| Crystal | Space group | System | Theory | Result | experiment |
|---|---|---|---|---|---|
| CaZn3O4 | Amm2, orthorhombic | - | MACE-MPA-0+D3(BJ) (machine-learned potential) | arithmetic mean of the Voigt and Reuss shear moduli 22.72 GPa; E_Hill 63.83 GPa; maximum zone-centre vibrational frequency of the computational cell 521.6 cm-1; relative energy vs. I-42m ordering 35.05 meV/atom; Poisson's ratio νH in the Hill approximation 0.405; aggregate compressional wave velocity VP 5.520 km s⁻¹ | - |
| GaAl5As6 | Pmm2, orthorhombic | +3% equibiaxial strain in (001) | PBE+D4 | hole effective mass (harmonic mean over directions) 0.168 m_e | - |
| ScNiBi | F-43m, cubic | in the ScNiSb lattice | MACE-MPA-0 (machine-learned potential) | K0 137 GPa | - |
| B1 sodium iodide | - | at a pressure of 2 GPa | LDA | average volume per atom 28 Å³ per atom | NaI (Fm-3m) at ambient pressure: volume 33.90 Å³/atom (diffraction) |